First-principles data

SCAN+rVV10 gives Ba2BiTaO6 in R-3 a calculated largest Eg near the Fermi energy of 2.813 eV and a calculated gap between the highest occupied and lowest unoccupied levels of 2.813 eV. As measured, Ba2BiTaO6 (R-3) has a band gap of 3.2 eV (film, 40 nm, optical absorption).

r²SCAN gives neutral V_S (site 4 of 5) in monoclinic Cd7HgS7Se in Cm (calculated in a cell of 32 atoms) a calculated largest Eg near the Fermi energy of 1.623 eV and a calculated gap between the highest occupied and lowest unoccupied levels of 1.623 eV.

HSE gives Pb substituting for In (site 2 of 3) in In3Ga4AlN8 in R3m (1 in 9) (remark: doubtful) a calculated largest Eg near the Fermi energy of 0.592 eV, a M_tot per cell of 0.500 μ_B and a largest on-site spin moment of 0.154 μ_B.

HSE predicts that Cr substituting for Cu in Cu2ZnSnSe4 in I-42m (1 in 8) (remark: doubtful: the moment doesn't fit the electron count, so bands are partly filled on this k-mesh) has a calculated largest Eg near the Fermi energy of 0.200 eV, a calculated gap between the highest occupied and lowest unoccupied levels of 0.000 eV, a M_tot per cell of 4.75 μ_B and a largest on-site spin moment of 3.981 μ_B. In experiments on undoped Cu2ZnSnSe4 (I-4), the band gap is 1.0 eV (direct).